First-principles data

ScK3F2Cl4 (I4/mmm, tetragonal) was studied in GGA-PBE, where its formation energy from the elements equals -2.39 eV per atom.
ZnSnO3 (zinc tin trioxide) (R3c, rhombohedral) (+3% biaxial strain in the (0001) plane, other dimensions held) was studied in LDA, where its computed Eg^dir equals 0.631 eV. In the lab, unstrained ZnSnO3 (R3c) shows a band gap of 3.4 eV.
Within GGA-PBEsol, CaH12O6Br2 (P321, trigonal) (-1% uniaxial strain along [0001]) is found to have an ε(0) of 7.9.
BiRuSr2O6 (P4/mmm, tetragonal) was studied in GGA-PBE, where its mass per unit volume equals 6.525 g cm⁻³, its average nearest-neighbor distance ⟨dNN⟩ equals 2.193 Å, its a equals 4.201 Å, its c-axis lattice parameter equals 8.382 Å and its average distance from the Bi site to its 6 nearest neighbors equals 2.150 Å.
Within LDA, rutile tin(IV) oxide (P42/mnm, tetragonal) (+2.25% shear strain between [100] and [001]) (remark: doubtful: it includes the strain energy of another functional's geometry) is found to have a strain energy of 1.562 meV per atom.
Zr2SrBaO6 (Amm2, orthorhombic) (+0.5% uniaxial strain along [001]) was studied in GGA-PBEsol (remark: doubtful), where its directionally averaged hole effective mass (harmonic mean) equals 1.330 m_0.
Within r²SCAN, Cd5S3Se2 (R3m, rhombohedral) (-1% biaxial strain in the (0001) plane) (remark: without LO-TO splitting) is found to have a highest phonon wavenumber at q = 0 (without LO–TO splitting) of 295 cm^-1.
MnCo3 (Pm-3m, cubic) (-0.5% biaxial strain in the (001) plane) was studied in MEAM (force field), where its cell volume per atom equals 11.1 Å³/atom.
Within PET-OMAD-S (machine-learned potential), ZnPbSeTe (P3m1, trigonal) is found to have a lowest zone-center optical phonon frequency (negative if imaginary) of 20.32 cm^-1.
BiScO2Te (I4mm, tetragonal) (-3% biaxial strain in the (110) plane, other dimensions held) was studied in GW (G0W0 from PBE), where its computed Eg equals 1.65 eV.
Within PBE0, zinc-blende boron monophosphide (F-43m, cubic) (-4.5% biaxial strain in the (111) plane, other dimensions held) is found to have a computed Eg^dir of 4.368 eV. Experimentally, BP (F-43m) has a smallest direct gap of 4.25 eV (film, photo- and electroreflectance).
Cu3TeS3Cl (R3m, rhombohedral) was studied in PW91 (remark: doubtful), where its directionally averaged hole effective mass (harmonic mean) equals 0.928 m_0.
Within WC, In2GaAs3 (P3m1) is found to have a formation energy from the elements of -0.22 eV per atom.
Within SevenNet-l3i5 (machine-learned potential), FeCo (P-6m2, hexagonal) (-0.5% biaxial strain in the (0001) plane) is found to have a lowest zone-center optical phonon frequency (negative if imaginary) of 134.8 cm^-1.
Within MACE-MPA-0 (machine-learned potential), Ge3Si2 (R3m, rhombohedral) is found to have a lowest zone-center optical phonon frequency (negative if imaginary) of 53.05 cm^-1.
A sheet of Ni2PClBr2 (+3% uniaxial strain in its plane, at right angles to a shortest lattice vector, other dimensions held) was studied in GGA-PBEsol (remark: doubtful), where its work function φ equals 5.58 eV.